| formula | symmetry | case | experiment | method | result |
|---|---|---|---|---|---|
| Ca$_2$NiPtGa | Imm2 | at 4.5 GPa | - | r²SCAN+rVV10 | mean density of states in a window of roughly ±0.2 eV centred on E$_F$ 0.467 states/eV per atom |
| Ti$_3$Te | P6$_3$/mmc | - | - | DFT-LDA | mean density of states in a window of roughly ±0.2 eV centred on E$_F$ 1.294 states/eV per atom; total energy with respect to the Pm$\bar{3}$n structure 87.52 meV/atom |
| HgSbP | Cm | -1.6% uniaxial strain along [010] | - | r²SCAN+D3(BJ) | mean density of states in a window of roughly ±0.2 eV centred on E$_F$ 0.050 states/eV per atom; elastic strain energy 1.305 meV/atom; uniaxial tensile stress (negative in compression) -0.989 GPa |
| Pd$_3$Ga$_2$ | I4/mmm | - | - | vdW-DF-C09 | mean density of states in a window of roughly ±0.2 eV centred on E$_F$ 0.334 states/eV per atom |
| Ta$_3$TiW$_4$ | Cmmm | - | - | DFT (r2SCAN) | mean density of states in a window of roughly ±0.2 eV centred on E$_F$ 0.996 states/eV per atom |
| ZrMoNbN$_3$ | P3m1 | - | - | revTPSS | mean density of states in a window of roughly ±0.2 eV centred on E$_F$ 0.509 states/eV per atom |
| NbMoN | P4/nmm | +2% biaxial strain in the (001) plane | - | DFT-LDA | mean density of states in a window of roughly ±0.2 eV centred on E$_F$ 0.349 states/eV per atom; elastic strain energy 19.83 meV/atom; ⟨σ$_∥$⟩ (tension positive) 12.64 GPa |
| B1 NbC | - | +1.5% uniaxial strain along [111] | - | DFT-LDA | mean density of states in a window of roughly ±0.2 eV centred on E$_F$ 0.367 states/eV per atom; average Fermi velocity 7.974 10⁵ m/s; elastic strain energy 3.353 meV/atom; uniaxial tensile stress (negative in compression) 6.677 GPa |
| cubic TaC | - | +1.6% biaxial strain in the (110) plane | unstrained TaC (Fm-3m): plasma energy 7.9 eV (fit to optical phase data) | DFT-LDA | mean density of states in a window of roughly ±0.2 eV centred on E$_F$ 0.327 states/eV per atom; average Fermi velocity 9.134 10⁵ m/s; Drude plasma energy ħω_p averaged over directions 8.018 eV; ρ$_{0λ}$ averaged over transport directions 7.151 10⁻¹⁶ Ω m² |
| AgAl$_7$ | Fm$\bar{3}$m | - | - | vdW-DF3-opt1 | mean density of states in a window of roughly ±0.2 eV centred on E$_F$ 0.308 states/eV per atom |
| Ni$_4$Cu$_3$ | R3 | on the lattice of Pt4Cu3 | - | PBEsol+SOC | mean density of states in a window of roughly ±0.2 eV centred on E$_F$ 1.391 states/eV per atom; maximum local spin moment 0.498 μ_B; maximum absolute local orbital moment 0.062 μ_B |
| MoB | I4$_1$/amd | +0.75% shear strain between [110] and [001] | - | r²SCAN+SOC | mean density of states in a window of roughly ±0.2 eV centred on E$_F$ 0.321 states/eV per atom; elastic strain energy 0.409 meV/atom; shear component of the stress tensor 1.696 GPa |
| BaPtAu$_4$ | Cmmm | at 4 GPa | - | LAK | mean density of states in a window of roughly ±0.2 eV centred on E$_F$ 0.269 states/eV per atom |
| VCrIr$_3$Mn$_3$ | P$\bar{6}$m2 | - | - | DFT-LDA | mean density of states in a window of roughly ±0.2 eV centred on E$_F$ 1.301 states/eV per atom |
| TaRhIr$_2$ | P4/mmm | - | - | hybrid DFT (HSE06) | mean density of states in a window of roughly ±0.2 eV centred on E$_F$ 0.248 states/eV per atom; average Fermi velocity 7.800 10⁵ m/s |
| Nb$_2$PtAl$_3$ | Cmmm | - | - | HISS | mean density of states in a window of roughly ±0.2 eV centred on E$_F$ 0.259 states/eV per atom |
| ZrHfAlC | P$\bar{3}$m1 | on the lattice of ZrNbAlC | - | r²SCAN+D3(BJ)-ATM | mean density of states in a window of roughly ±0.2 eV centred on E$_F$ 0.314 states/eV per atom |
| SrGa$_2$Bi | P4/mmm | on the lattice of SrSn2Bi | - | hybrid DFT (HSE06) | mean density of states in a window of roughly ±0.2 eV centred on E$_F$ 0.326 states/eV per atom |
| Sr$_2$ZnIn$_3$ | Cm | - | - | DFT (PBEsol) | mean density of states in a window of roughly ±0.2 eV centred on E$_F$ 0.354 states/eV per atom; arithmetic mean of the Voigt and Reuss shear moduli 28.23 GPa; Young's modulus (Voigt–Reuss–Hill average) 69.04 GPa; Drude plasma energy ħω_p averaged over directions 3.341 eV; ρ$_{0λ}$ averaged over transport directions 26.30 10⁻¹⁶ Ω m²; Poisson's ratio from the Hill-averaged bulk and shear moduli 0.223 |
| Sc$_4$S$_3$ | R$\bar{3}$m | - | - | SCAN | mean density of states in a window of roughly ±0.2 eV centred on E$_F$ 0.548 states/eV per atom |
| SrPd$_4$Ag | F$\bar{4}$3m | - | - | rMGGAC | mean density of states in a window of roughly ±0.2 eV centred on E$_F$ 0.639 states/eV per atom |
| MgIrCuAl | F$\bar{4}$3m | - | - | hybrid DFT (HSE06) | mean density of states in a window of roughly ±0.2 eV centred on E$_F$ 0.283 states/eV per atom; average Fermi velocity 10.08 10⁵ m/s; arithmetic mean of the Voigt and Reuss shear moduli 52.81 GPa; Young's modulus (Voigt–Reuss–Hill average) 141.3 GPa; elastic modulus C$_{11}$ 174.9 GPa; elastic modulus C$_{12}$ 130.7 GPa |
| YScAg4 | C2/m | +0.5% biaxial strain in the (010) plane | - | DFT (PBEsol) | mean density of states in a window of roughly ±0.2 eV centred on E$_F$ 0.408 states/eV per atom; elastic strain energy 0.291 meV/atom; ⟨σ$_∥$⟩ (tension positive) 0.538 GPa |
| Ag$_5$In | R32 | - | - | hybrid DFT (HSE06) | mean density of states in a window of roughly ±0.2 eV centred on E$_F$ 0.244 states/eV per atom |